Crystal & Space group & Case & Theory & Remark & Result & experiment \\
\hline
Mg4GeSiO8 & F-43m & - & PBEsol & - & calculated bandgap 3.9 eV & - \\
V4Hf2C5 & R-3m & - & PET-OMat-S (machine-learned potential) & - & bulk modulus 233 GPa & - \\
TiSi3O8 & C2 & - & HSE06 & - & calculated bandgap 6.3 eV & - \\
Fe3PtNi3 & R3m & +2.4% biaxial strain in the (0001) plane & PBE & - & cell volume per atom 13 Å3/atom & - \\
CuAu-ordered Ga2PAs & - & - & GFN1-xTB (tight binding) & - & cell volume per atom 23 Å3/atom & - \\
CsYAl8 & C2/m & - & LDA & - & cell volume per atom 21 Å3/atom & - \\
AuCo4GaS8 & F-43m & - & PET-OMat-S (machine-learned potential) & without LO-TO splitting & maximum zone-center phonon frequency (no LO-TO splitting) 417 cm^-1 & - \\
In2TeSe & - & free-standing 2D crystal, -1% uniaxial strain in its plane, at right angles to a shortest lattice vector & LDA & - & calculated min. direct gap 1.055 eV & - \\
MnFeBi & P-62m & - & AM05 & - & net magnetic moment μ 2.0 μB/atom & - \\
NbWCN & P3m1 & - & SevenNet-l3i5 (machine-learned potential) & - & cell volume per atom 11 Å3/atom & - \\
CaZrPd4Bi2 & R-3m & +0.5% biaxial strain in the (0001) plane & PET-MAD-S 1.6 (machine-learned potential) & - & strain energy E_s 0.513 meV atom⁻¹; half-trace of the in-plane stress tensor (compression negative) 0.793 GPa & - \\
NaLaTi2O6 & P4/mmm & at 9 GPa & PET-OMAD-S+D3(BJ) (machine-learned potential) & - & cell volume per atom 11 Å3/atom & - \\
GeO & P4/nmm & - & r2SCAN+rVV10 & - & calculated bandgap 1.0 eV & - \\
RuNiSi4 & R-3m & - & PBEsol & doubtful: it includes the strain energy of another functional's geometry & formation enthalpy -0.4 eV atom⁻¹ & - \\
rhombohedral GeSe & - & - & MACE-MPA-0 (machine-learned potential) & doubtful: it includes the strain energy of another functional's geometry & total energy with respect to the NaCl-type structure -0.88 meV atom⁻¹ & - \\
Y3AlN4 & Pm & - & r2SCAN+D3(BJ) & - & hole eff. mass (directional harmonic avg.) 0.798 m0 & - \\
GaBS2 & P-6m2 & - & LDA & - & formation enthalpy -0.4 eV atom⁻¹ & - \\
Li2TaSbO6 & R3 & +1% biaxial strain in the (0001) plane & HSE06@PBE & - & calculated min. direct gap 5.467 eV & - \\
In3AlO6 & R3 & +0.5% biaxial strain in the (11-20) plane & r2SCAN & doubtful & hole eff. mass (directional harmonic avg.) 2.501 m0 & - \\
δ′-NbN & - & +1.6% uniaxial strain along [1-100] & LDA & - & calculated bandgap 0.0 eV & unstrained NbN (Fm-3m): band gap = 0 eV (a metal, no gap) \\
Ti3CoPd2Ge3 & Amm2 & -0.5% uniaxial strain along [100] & AM05 & - & N(E) within ~0.2 eV of E_F 0.746 states/eV per atom & - \\
K2SeBr6 & Fm-3m & - & PBE0 & - & calculated bandgap 3.1 eV & - \\
MnFeGa4O8 & F-43m & -2.4% uniaxial strain along [110] & PBEsol & not the ground state & cell volume per atom 11 Å3/atom & - \\
TiSiC2 & R3m & +1.5% biaxial strain in the (0001) plane & PBE & - & calculated min. direct gap 1.448 eV & - \\